orthorhombic trititanium aluminide [Pmmn] by MACE-MPA-0 (machine-learned potential) → volume 16.6 Å³ per atom; vs measured: Ti3Al (P63/mmc): volume 16.72 Å³/atom (300 K, diffraction)
orthorhombic intermetallic SrPd<sub>2</sub>Ga [Pmmn] by MACE-MPA-0 (machine-learned potential) → volume 22.6 Å³ per atom
SrPtSi2Ge [I4mm] by HSEsol → volume 18.7 Å³ per atom
LaI3 [P63/m] by GGA-PBEsol → volume 38.0 Å³ per atom
tetragonal intermetallic Zr<sub>4</sub>Mn<sub>3</sub>Rh [P4/mmm] by GGA-PBEsol → volume 16.0 Å³ per atom
tetragonal yttrium lutetium chromium oxide (YLuCr<sub>2</sub>O<sub>8</sub>) [I-4m2], superlattice, 1/1 stacking by SevenNet-l3i5 (machine-learned potential) → volume 13.3 Å³ per atom
rhombohedral niobium disulfide [R-3m] by r2SCAN+D3(BJ) → volume 19.7 Å³ per atom
AgAuCu2Co2Sn2 [Pmmm], 1 + 1 superlattice by GGA-PBEsol → volume 14.5 Å³ per atom
orthorhombic intermetallic TiNb<sub>4</sub>In [Amm2] by GGA-PBEsol → volume 17.8 Å³ per atom
2H-AgGaO2 [P63/mmc] by HSE → volume 12.1 Å³ per atom; vs measured: AgGaO2 (Pna21): volume 13.59 Å³/atom (293 K, diffraction)
tetragonal intermetallic Mn<sub>2</sub>CoIrPt<sub>4</sub> [P4/mmm], superlattice, 1/1 stacking by GGA-PBEsol → volume 13.7 Å³ per atom
orthorhombic AsMg<sub>2</sub>PSr [Cmme], superlattice, 2/2 stacking by HSE → volume 23.4 Å³ per atom